Simulation summary

compound & symmetry & method & result & experiment \\
\hline
1T-PtS2 & P-3m1 & GFN1-xTB (tight binding) & volume 16.1 Å³ per atom & volume = 18.26 Å³/atom (diffraction) \\
PtMoSe4 & Cmmm & PBE & formation energy -0.14 eV per atom & - \\